| Formula | Space group | System | Theory | Remark | Computed minimum direct band gap [eV] | measured |
|---|---|---|---|---|---|---|
| Ge₃Si₅ | Pm, #6 | -2.4% [100] uniaxial strain, lateral dimensions fixed | GFN1-xTB (tight binding) | doubtful: the gap is so narrow that the bands may be crossed or inverted | 0.144 | - |
| Pb₃HgSe₄ (lead mercury selenide) | R3̄m, #166 | - | DFT-r2SCAN | - | 0.721 | - |
| kesterite-type Cu₂ZnSnS₄ | - | biaxially strained by -0.8% in the (001) plane | PBE+D3(BJ) | - | 0.450 | - |
| GaBP2 | P3m1 | - | DFT-HSE06 | - | 1.840 | - |
| HfZrSnS₆ (hafnium zirconium tin sulfide) | P3m1, #156 | - | vdW-DF-cx | - | 1.437 | - |
| Au₂BiScO₄ (gold bismuth scandium oxide) | P3̄m1, #164 | at the lattice parameters of Au₂BiGaO₄ | DFT-HSE06 | - | 2.062 | - |
| Rb₄AsF | R3̄m, #166 | - | DFT-PBE | doubtful: the gap is so narrow that the bands may be crossed or inverted | 0.393 | - |
| InAlSe₃ (indium aluminum selenide) | C2/m, #12 | +4.5% uniaxial strain parallel to [100] | vdW-DF | doubtful: the gap is so narrow that the bands may be crossed or inverted | 0.125 | - |
| CaAgAs | P63/mmc | +3% uniaxial strain along [11-20] | mBJ | doubtful: the gap is so narrow that the bands may be crossed or inverted | 0.215 | - |
| PbZnSe₂ (lead zinc selenide) | R3m, #160 | - | HSE06@PBE | - | 1.675 | - |
| α-Ga₂O₃ | R3̄c, #167 | biaxially strained by +0.8% in the (0001) plane | RPBE | - | 2.980 | unstrained Ga2O3 (α (corundum), R-3c): smallest direct gap = 5.3 eV |
| MgZn₄O₅ (magnesium zinc oxide) | R3m, #160 | - | TPSS | - | 0.949 | Zn0.8Mg0.2O (alloy, Fm-3m): smallest direct gap = 4.73 eV (film, abstract says band gap) |